Calculated properties

## Co2Pd3Si10 (I4/mmm), +1.6% biaxial strain in the (001) plane
AM05 results
DOS near EF (about ±0.4 eV): 0.248 states/eV per atom

## SnGe4Pb (P21, #4)
PBE results
DOS near EF (about ±0.4 eV): 0.103 states/eV per atom

## Co5NiGe3Si3 (Imm2, #44)
WC results
DOS near EF (about ±0.4 eV): 0.687 states/eV per atom
spin polarization ratio near the Fermi energy: -26.01 %
largest local magnetic moment (spin contribution): 0.533 μB

## Sc3HfCu8 (R3m, #160), lattice fixed to that of Sc3HfIr8
LDA results
DOS near EF (about ±0.4 eV): 0.940 states/eV per atom

## Ga3B3N5P (P3m1, #156)
PBE+D3(BJ) results
remark: doubtful
DOS near EF (about ±0.4 eV): 0.123 states/eV per atom

## AgCu4As3S4 (Pm, #6)
r2SCAN results
DOS near EF (about ±0.4 eV): 0.314 states/eV per atom

## Pb4FeRuTa2O12 (I4/mmm), -1% uniaxial strain along [100]
PBEsol results
DOS near EF (about ±0.4 eV): 0.182 states/eV per atom
spin polarization ratio near the Fermi energy: -63.76 %
largest local magnetic moment (spin contribution): 3.494 μB
E_strain: 0.760 meV per atom
stress along the uniaxial loading direction (positive for tension): -1.978 GPa

## ordered Hf0.125Ti0.875Si (Pmmm, #47)
PBEsol results
DOS near EF (about ±0.4 eV): 0.585 states/eV per atom

## NaYIr5Ag5 (Cmm2, #35)
PBEsol results
DOS near EF (about ±0.4 eV): 0.631 states/eV per atom

## InVTe4 (P21/m, #11), NSP calculation
PBE+D3(BJ) results
DOS near EF (about ±0.4 eV): 0.753 states/eV per atom
total energy referenced to the ferromagnetically initialised calculation: 127.2 meV per V atom

## ordered In0.5Ga0.5Se (P4/ncc, #130)
r²SCAN+rVV10 results
DOS near EF (about ±0.4 eV): 0.115 states/eV per atom

## Ta7Co6 μ phase, sheared by +0.75% between the [0001] and [11-20] axes
PBEsol results
DOS near EF (about ±0.4 eV): 1.021 states/eV per atom
E_strain: 0.213 meV per atom
τ_shear: 0.659 GPa

## ordered Ta0.5Nb0.5MoAl6 (Pmmm, #47), under biaxial strain of +3% in the (001) plane
r2SCAN results
DOS near EF (about ±0.4 eV): 0.374 states/eV per atom
mean in-plane stress (negative in compression): 8.602 GPa

## K2CoSe2 (Ibam, #72), moments aligned ferromagnetically
RPBE results
DOS near EF (about ±0.4 eV): 0.614 states/eV per atom
spin polarization ratio near the Fermi energy: -80.96 %
largest local magnetic moment (spin contribution): 2.196 μB

## Sn6C5Ge (P3m1, #156)
rev-vdW-DF2 results
remark: doubtful: the average over energy may be far from the value at the Fermi level itself, and can even change the other way
DOS near EF (about ±0.4 eV): 0.183 states/eV per atom

## CsMnP (P4/nmm), spins alternating (110) planes
PBEsol results
DOS near EF (about ±0.4 eV): 0.977 states/eV per atom
largest local magnetic moment (spin contribution): 1.725 μB
total energy relative to the ferromagnetically initialized calculation: 113.9 meV per Mn atom
observed: CsMnP (P4/nmm): ordered moment 3.55 μB (powder, for Mn, 5 K, neutron diffraction)

## FeSi2 (iron disilicide) (Fmmm, #69), lattice fixed to that of FeGe2
RPBE results
DOS near EF (about ±0.4 eV): 0.406 states/eV per atom
largest local magnetic moment (spin contribution): 1.323 μB

## Mn3Pt (P-4m2, #115), under biaxial strain of -1.5% in the (001) plane
r2SCAN results
DOS near EF (about ±0.4 eV): 0.624 states/eV per atom
largest local magnetic moment (spin contribution): 3.447 μB
observed: unstrained Mn3Pt (phase not stated): ordered moment 3 μB (for Mn, triangular structure, neutron diffraction)

## CoCu5Sn6 (P-3m1, #164), +1% uniaxial deformation along [1-100]
PBE results
DOS near EF (about ±0.4 eV): 0.462 states/eV per atom
E_strain: 0.386 meV per atom
stress along the uniaxial loading direction (positive for tension): 0.720 GPa

## ordered Ta0.5Nb0.5WO4 (Cmm2, #35), under biaxial strain of -1% in the (010) plane
r2SCAN results
DOS near EF (about ±0.4 eV): 0.331 states/eV per atom
E_strain: 5.255 meV per atom
mean in-plane stress (negative in compression): -7.100 GPa

## W3TaS4Se4 (P3m1)
GFN1-xTB (tight binding) results
DOS near EF (about ±0.4 eV): 0.286 states/eV per atom

## Si7Ge3Sn4 (R3m, #160)
r2SCAN results
remark: doubtful
DOS near EF (about ±0.4 eV): 0.091 states/eV per atom

## LiFe6Ge3Si (R3m)
PBE results
DOS near EF (about ±0.4 eV): 0.751 states/eV per atom
spin polarization ratio near the Fermi energy: -47.49 %
largest local magnetic moment (spin contribution): 1.685 μB

## Al8BC5 (R-3m, #166), +0.8% uniaxial deformation along [0001]
vdW-DF-C09 results
remark: doubtful
DOS near EF (about ±0.4 eV): 0.158 states/eV per atom